Simulation summary

We ran HSE06@PBE on monoclinic TaNbO$_5$ (space group Cm, #8) and found that its theoretical band gap is 4.66 eV.

We ran GGA-PBEsol on tetragonal CoNiSi$_4$ (space group P4/mmm, #123) (at a pressure of 6 GPa) and found that its density of states within about 0.2 eV of the Fermi level is 0.175 states/eV per atom.

When hexagonal Si$_3$Sb$_4$ (space group P6$_3$, #173) is calculated with GGA-PBEsol, the volume is 31.4 Å³/atom.

When GeSiC2 (space group Pmm2) is calculated with LDA (remark: doubtful: it includes the strain energy of another functional's geometry), the energy relative to the P-6m2 order with 0% unlike pairs is -31.97 meV/atom.

We ran r²SCAN on tetragonal PbSn$_4$Te$_5$ (space group I4/mmm, #139) and found that its volume is 32.9 Å³/atom.

We ran MACE-MPA-0 (machine-learned potential) on orthorhombic ZrRu$_2$Nb$_2$N$_5$ (space group Imm2, #44) and found that its formation energy is -0.56 eV/atom.

We ran SevenNet-l3i5 (machine-learned potential) on B1 lanthanum monotelluride and found that its volume is 34.2 Å³/atom. As measured, LaTe (Fm-3m) has a volume of 33.22 Å³/atom (diffraction).

We ran GGA-PBEsol on tetragonal KLaCd$_2$O$_4$ (space group P4/mmm, #123) ([100] axis strained uniaxially by +1%) and found that its lattice constant c is 6.942 Å, its density is 6.026 g/cm³, its mean distance to the nearest neighbour is 2.318 Å, its shortest distance from Cd to its first shell of neighbours is 2.159 Å, its longest distance from Cd to its first shell of neighbours is 2.192 Å and its mean transverse strain is -0.322 %.

We ran GGA-PBEsol on rhombohedral NiFe (space group R$\bar{3}$m, #166) and found that its volume is 10.7 Å³/atom. Experimentally, NiFe (P4/mmm) has a volume of 11.49 Å³/atom (diffraction).

We ran rigid-ion Morse (force field) on tetragonal Mg$_3$ZnO$_4$ (space group P4/mmm, #123) ([001] axis strained uniaxially by -2.4%) and found that its volume is 9.3 Å³/atom.

We ran GGA-PBE on Au2Ge (space group P63/mmc) and found that its density of states within about 0.2 eV of the Fermi level is 0.285 states/eV per atom.

We ran LDA on monoclinic GaB$_5$N$_4$P$_2$ (space group Cm, #8) (at a pressure of 1 GPa) and found that its volume is 11.7 Å³/atom.